Calculations on CaPb2I6 (P3m1) with SevenNet-l3i5+D3(BJ) (machine-learned potential) (remark: without LO-TO splitting) yield a highest-frequency Γ mode without LO–TO splitting of 181 1/cm. With LDA, we obtain for ordered In0.5Ga0.5P (P3m1) (remark: without LO-TO splitting) a highest-frequency Γ mode without LO–TO splitting of 363 1/cm. Measurements on In0.5Ga0.5P (alloy, F-43m) find a highest zone-centre phonon of 372 cm⁻¹ (infrared transmission). Calculations on MnCrBa2O6 (P-3m1) with PET-OMat-S (machine-learned potential) (remark: without LO-TO splitting) yield a highest-frequency Γ mode without LO–TO splitting of 640 1/cm. With PBE+D3(BJ), we obtain for MgB2H8 (P-3m1) (remark: without LO-TO splitting) a highest-frequency Γ mode without LO–TO splitting of 2611 1/cm. With PBEsol, we obtain for BiMgNa (P4/nmm) (remark: without LO-TO splitting) a highest-frequency Γ mode without LO–TO splitting of 261 1/cm. Calculations on WTiO5 (C2) with PET-OMat-S+D3(BJ) (machine-learned potential) (remark: without LO-TO splitting) yield a highest-frequency Γ mode without LO–TO splitting of 912 1/cm. Calculations on Al2CuAgSe4 (I-4) with MACE-MPA-0+D3(BJ) (machine-learned potential) (remark: without LO-TO splitting) yield a highest-frequency Γ mode without LO–TO splitting of 359 1/cm. Calculations on silver hydrogen fluoride (R-3m) with SevenNet-0 (machine-learned potential) (remark: without LO-TO splitting) yield a highest-frequency Γ mode without LO–TO splitting of 1111 1/cm. With PBE, we obtain for orthorhombic perovskite lanthanum chromium oxide (fixed YCrO3 cell) (remark: without LO-TO splitting) a highest-frequency Γ mode without LO–TO splitting of 740 1/cm. With MACE-MPA-0 (machine-learned potential), we obtain for V6FeGe (Pm-3) (remark: without LO-TO splitting) a highest-frequency Γ mode without LO–TO splitting of 181 1/cm. With rVV10, we obtain for PtS2 (P-3m1) (-1% biaxial strain in the (0001) plane) (remark: without LO-TO splitting) a highest-frequency Γ mode without LO–TO splitting of 322 1/cm. Experimentally, PtS2 (P-3m1) has a highest zone-centre phonon of 343 cm⁻¹ (film, Raman). Calculations on Ni3PdGe4 (Pm) with MACE-MPA-0 (machine-learned potential) (remark: without LO-TO splitting) yield a highest-frequency Γ mode without LO–TO splitting of 250 1/cm. With PBE, we obtain for hexagonal close-packed sodium (remark: without LO-TO splitting) a highest-frequency Γ mode without LO–TO splitting of 129 1/cm. Calculations on Co9Pd (Amm2) with PET-OMat-S (machine-learned potential) (remark: without LO-TO splitting) yield a highest-frequency Γ mode without LO–TO splitting of 261 1/cm. Calculations on ordered In0.5Al1.5O3 (R-3) with SevenNet-l3i5 (machine-learned potential) (remark: without LO-TO splitting) yield a highest-frequency Γ mode without LO–TO splitting of 703 1/cm. With MACE-MPA-0 (machine-learned potential), we obtain for Pt4As7Sb (R3) (remark: without LO-TO splitting) a highest-frequency Γ mode without LO–TO splitting of 260 1/cm.